Calculated properties

Crystal	Symmetry	System	expt.	Method	Remark	Computed band gap [eV]
PbGe4Se5	Immm, #71	-	-	GGA-PBEsol	-	0.00
1T-PtS2	-	ε_biax = +2% in the (10-10) plane	unstrained PtS2 (P-3m1): band gap = 0.95 eV	HSE06+D3	-	1.33
orthorhombic InVO4	-	ε_biax = +1% in the (001) plane	-	PBEsol+DMFT	-	4.06
SrY2Te4	P2/m, #10	-	-	TASK	-	1.79
Sr2AuSb	Fm-3m	-	-	LMBJ	-	0.88
Cr2B	Fddd	+3.6% biaxial strain in the (001) plane	unstrained Cr2B (Fddd): band gap = 0 eV (a metal, no gap)	HSEsol	-	0.00
CdTeMoO6	P-421m, #113	uniaxially strained by +1% along [110]	unstrained CdTeMoO6 (tetragonal, P-421m): band gap = 3.59 eV	HSE	-	4.31
TiS3	P21/m	+1.8% shear strain between [100] and [010]	unstrained TiS3 (P21/m): band gap = 1.3 eV	DFT-LDA	doubtful: the gap is so narrow that the bands may be crossed or inverted	0.06
Mg3CdPbSeTe4	Cm, #8	in the Mg3CdHgSeTe4 lattice	-	DD-RSH-CAM	-	2.34
V4Rh4As3P	Pm	on the lattice of Nb4Rh4As3P	-	HSE	-	0.00
HfGeO4	Cm	-	-	HSE	-	4.75
HfPd2In	P4/mmm	+0.8% biaxial strain in the (001) plane	unstrained HfPd2In (Heusler, Fm-3m): band gap = 0 eV (a metal, no gap)	HSEsol+SOC	-	0.00
Tl2Ga2S3Se	R3m	-	-	HSE06+D3(BJ)	-	0.83
Ag3Bi2	C2/m	on the lattice of Ag3In2	-	HSE	-	0.00
B19 TiAu	-	uniaxially strained by +0.75% along [010]	-	LDA (VWN)	-	0.00
ordered MoTe1.75Se0.25	Cm, #8	ε_biax = -3.6% in the (100) plane	-	HSE06@PBE	-	1.01
Nb5Mo3	P4/mmm, #123	-	-	r²SCAN	-	0.00
C18H22P2O4	P-1, #2	-	-	B3PW91	-	4.55
cinnabar CdTe	P3121, #152	-	CdTe (F-43m): band gap = 1.45 eV (298 K)	HSE	doubtful	0.85
Ta5CN4	R-3m, #166	at 1.5 GPa	-	HSE	-	0.00
CrCo2	Cm, #8	-	-	r²SCAN	doubtful	0.00
C2H8CaN2O4Te2	P21/c, #14	at 8 GPa	-	HSE	-	3.81
ZrSeTe	C2/m, #12	-	-	vdW-DF-cx	-	0.00
ordered GeS0.25Te0.75	R3m, #160	-	-	DFT-LDA	doubtful: the gap is so narrow that the bands may be crossed or inverted	0.03